Computed values

At1 Ca1 F1, atomically thin sheet by DFT-HSE06 => VBM depth below vacuum 6.30 eV
O3 Rb1 U1 (space group Pm-3m) by PBE0 => largest local magnetic moment (spin contribution) 1.070 μ_B [experimental value: ordered moment = 0.2 μB (for U, roughly, at a low temperature, by neutron diffraction, on a powder)]
(001)-oriented F5 K1 Zr1 surface (space group Immm), 9.1 Å slab by vdW-DF2 => VBM depth below vacuum 9.94 eV
(0001)-oriented In1 Pt3 surface (space group P6_3/mmc), 11.5 Å slab by DFT-r2SCAN => avg. NN distance rNN 2.799 Å, height difference between the highest and lowest nuclei in the film 9.501 Å, closest atom–atom distance 2.779 Å